HSE12s run on RbHS (010) (P2₁/m), 20.2 Å thick film finished: calculated energy gap = 3.96 eV
hybrid DFT (HSE06) run on TiGeO₄ (P2₁/c) finished: calculated energy gap = 3.15 eV
N12-SX run on Sr4Te3 (R-3m) finished: calculated energy gap = 0.00 eV
hybrid DFT (HSE06) run on Pd₈AgZn₂ (100) (C2/m), 13.1 Å thick film finished: calculated energy gap = 0.00 eV
optB88-vdW run on CaNi4Sb2 (P42/mnm) finished: calculated energy gap = 0.00 eV
DFT (PBEsol) run on Sr₄PSbCl₂ (P2/m) finished: calculated energy gap = 0.79 eV
HISS run on SrZnSn₂ (010) (P2₁/m), 9.0 Å thick film finished: calculated energy gap = 0.00 eV
hybrid DFT (HSE06) run on LuAuSi (112̄0) (P6̄m2), 4.3 Å thick film finished: calculated energy gap = 0.00 eV
HISS run on Fe₈Al₂Si (100) (C2/m), 15.0 Å thick film finished: calculated energy gap = 0.00 eV
PBEsol+DMFT run on WNi₄ (C2/m) finished: calculated energy gap = 0.00 eV
hybrid DFT (HSE06) run on Y3ScAg2 (P4/mmm), (110) surface, 10.0 Å film finished: calculated energy gap = 0.00 eV
r2SCAN-L run on AuCu4 (I4/m) finished: calculated energy gap = 0.00 eV
DFT (r2SCAN) run on Pt₃PdNi₄ (110) (P4mm), 9.5 Å thick film finished: calculated energy gap = 0.00 eV
DFT (PBEsol) run on Zr₄GaCo (I422) finished: calculated energy gap = 0.00 eV
TASK run on TiPtAu (110) (I4mm), 9.4 Å thick film finished: calculated energy gap = 0.00 eV
hybrid DFT (HSE06) run on Si (010) (P2₁/m), H-capped slab of thickness 7.7 Å finished: calculated energy gap = 2.68 eV [expt.: bulk Si (diamond cubic, Fd-3m): band gap = 1.12 eV (300 K, absorptance spectroscopy with Tauc analysis)]
N12-SX run on MgMnBi₂S₄Cl₂ (010) (C2/m), 7.7 Å thick film (remark: not the ground state) finished: calculated energy gap = 2.39 eV
HISS run on hexagonal ZrO (P-62m), (10-10) surface, 12.1 Å film finished: calculated energy gap = 0.00 eV
hybrid DFT (HSE06) run on Y₃Ag₂Al (101̄0) (P3̄m1), 13.1 Å thick film finished: calculated energy gap = 0.00 eV
hybrid DFT (HSE06) run on MoIr₅Al₄ (101) (P4/mmm), 8.6 Å thick film finished: calculated energy gap = 0.00 eV
HISS run on LaPt₂SnP (110) (P4/nmm), 6.7 Å thick film finished: calculated energy gap = 0.00 eV
hybrid DFT (HSE06) run on Pb₂MgGeSe₂S₂ (C2) finished: calculated energy gap = 0.70 eV
hybrid DFT (HSE06) run on Hg₂ZnS₃ (010) (Cmc2₁), 3.5 Å thick film finished: calculated energy gap = 2.31 eV
WC run on Ca₃RhIn₃Ge₂ (P6̄2m) finished: calculated energy gap = 0.00 eV